CuNaSe [Cmme], neutral sodium vacancy (V_Na), biaxial ε∥ = +0.8% on (110), 24 atoms/cell
functional: PBE
mean radial shift ⟨Δr⟩ of the defect's first neighbours (negative if inward): -0.035 Å
greatest distance moved by any host atom: 0.090 Å

AlSi₂ [R3̄m]
functional: WC
calculated electronic band gap: 0.00 eV

TiSSe [P3m1], two-dimensional (2D) nanosheet, 1L
functional: revPBE
remark: doubtful
WF: 5.37 eV

aluminum antimonide (110), 13.2 Å thick layer
functional: PBE
calculated electronic band gap: 0.71 eV
experiment: bulk AlSb (F-43m): band gap 1.6 eV

cesium iodide, slab cut parallel to the (001) plane, roughly 8 angstroms thick
functional: HSE03
calculated Eg^dir: 4.703 eV

Hg₂CdS₃ [Cmc2₁]
functional: PBE
enthalpy of formation: -0.32 eV atom⁻¹

NbCrS₄, two-dimensional (2D) nanosheet
functional: HSEsol
remark: doubtful: this k-mesh is coarse for a metal
WF: 6.15 eV

CsRbPtCl6 [F-43m]
functional: PBE
a: 10.40 Å
density ρ: 3.694 g/cm3
⟨dNN⟩: 2.646 Å
shortest interatomic distance: 2.349 Å